Computed values

We ran PET-MAD-S 1.6 (machine-learned potential) on YSc2GaN4 [P4/mmm, No. 123] ((001) plane strained biaxially by +0.75%) and found that its volume is 12.1 Å^3/atom.
When Pb3Si3N8 [P-6, No. 174] is calculated with PET-OMAD-S (machine-learned potential), the lowest q = 0 optical phonon frequency ν_opt (minus sign if imaginary) is -139.0 cm-1.
As measured, unstrained InN (P63mc) has a volume of 15.39 Å³/atom (diffraction). We ran PET-OMat-S (machine-learned potential) on InN [F-43m] (-1% uniaxial strain along [111]) and found that its volume is 16.0 Å^3/atom.
Measurements on PbTiO3 (phase not stated) find a Poisson's ratio of 0.2 (approximate, ceramic with PbTiO3 main phase). Measurements on PbTiO3 (P4mm) find a Debye temperature of 337 K (polycrystal, calorimetric, specific heat). When cubic PbTiO3 [Pm-3m, No. 221] is calculated with optB88-vdW, the ν_VRH is 0.273, the polycrystalline P-wave velocity is 6.093 km/s, the polycrystalline transverse sound velocity is 3.405 km/s and the Debye temperature derived from elastic moduli is 485.2 K.
When Pu2C3-type La2C3 is calculated with PET-OMat-S (machine-learned potential), the ΔEf is -0.27 eV per atom.
We ran r2SCAN+rVV10 on Cu7GeSi [P3m1, No. 156] and found that its density of states within about 0.2 eV of the Fermi energy is 0.241 states/eV per atom.
When VNb2TaO8 [Cmm2, No. 35] is calculated with DFT (r2SCAN), the density of states within about 0.4 eV of the Fermi energy is 0.302 states/eV per atom, the spin polarization near the Fermi level is 69.10 % and the maximum spin magnetic moment on a single atom is 2.307 Bohr magnetons.
We ran DFT (PBEsol) on YInN2 [Pm, No. 6] and found that its theoretical direct gap Eg,dir is 1.102 eV.
When Se (P3121) is measured, the volume is 27.10 Å³/atom (diffraction). We ran PBE+D3(BJ) on trigonal Se [P3121, No. 152] (remark: doubtful: it relaxed to a cell whose proportions differ from the given one's by over 8%) and found that its volume is 24.2 Å^3/atom.
When AgNSe2 [Imm2, No. 44] is calculated with r2SCAN+D3(BJ), the ΔEf is 0.54 eV per atom.
We ran PET-OMAD-S (machine-learned potential) on MgCd4S4Se [I-4m2, No. 119] and found that its volume is 24.9 Å^3/atom.
Experiment gives V2O3 (R-3c) an ordered moment of 1.2 μB (for V). When corundum V2O3 [R-3c, No. 167] is calculated with DFT (PBE), the maximum spin magnetic moment on a single atom is 0.917 Bohr magnetons.